1. ordered CuInS1.5Se0.5 in #5: PBEsol shear modulus (Hill average) 25.47 GPa, Young's modulus (Hill average) 68.39 GPa, Poisson's ratio (Hill average) 0.343, longitudinal speed of sound in a polycrystal 4.555 km/s, transverse speed of sound in a polycrystal 2.228 km/s, elastic Debye temperature 267.9 K
2. CoFeNi in #107: MACE-MPA-0 (machine-learned potential) shear modulus (Hill average) 71.88 GPa, Young's modulus (Hill average) 189.4 GPa, elastic constant C11 299.1 GPa, elastic constant C12 70.50 GPa, elastic constant C13 141.6 GPa, elastic constant C33 251.7 GPa [measured: CoFeNi (alloy, Fm-3m): shear modulus = 65 GPa (isotropic average from single-crystal sound velocities), Young's modulus = 174 GPa (isotropic average from single-crystal sound velocities)]